Simulation summary

* TaCoAl in P-62m: LDA DOS within ~0.2 eV of EF 0.521 states/eV per atom
* TaHf₂SSe₅ in Cm: optB88-vdW (remark: doubtful: it includes the strain energy of another functional's geometry) formation energy per atom -1.27 eV/atom
* SrPdIn in P-62m: PET-OMat-S (machine-learned potential) GH 20.59 GPa, VRH-averaged elastic modulus E 54.51 GPa, c11 74.90 GPa, c12 35.23 GPa, c13 43.98 GPa, c33 67.62 GPa
* Gd₃Pd₃AlGa₂ in Amm2: PET-OMat-S (machine-learned potential) lowest optical phonon frequency at Γ (imaginary shown as negative) 76.95 1/cm
* MgSiAsP in C2, C2 order: SevenNet-0 (machine-learned potential) S-wave velocity of the polycrystalline material 2.744 km/s, Debye temperature from elastic wave velocities 324.7 K
* InAlN2 in P3m1: WC (remark: doubtful: it includes the strain energy of another functional's geometry) formation energy per atom -0.62 eV/atom
* IrAl in P2₁3: GGA-PBEsol formation energy per atom -0.77 eV/atom [expt.: IrAl (Pm-3m): formation enthalpy = -185.5 kJ/mol, or -0.9613 eV/atom (powder, direct synthesis calorimetry)]
* Pt₅GaAs in P4/mmm: rVV10 DOS within ~0.2 eV of EF 0.196 states/eV per atom
* MgHg₂Zn₂Te₅ in R3m, R3m order with 36% unlike pairs: PET-OMat-S (machine-learned potential) bulk elastic modulus 36 GPa
* Ni₂MnFe in P4/mmm: MACE-MPA-0 (machine-learned potential) relative energy E_rel (reference: Pmmm ordering) -11.59 meV/atom
* Ca₂Cu₂Cr₂TeS₅ in Pm: HSEsol calculated energy gap 1.28 eV
* CrCo7 in P4/mmm, -3% biaxial strain in the (001) plane: PBEsol+SOC (remark: doubtful) DOS within ~0.2 eV of EF 1.257 states/eV per atom, max. atomic spin moment ms 1.552 μ_B, largest absolute orbital contribution to an atom's magnetic moment 0.069 μ_B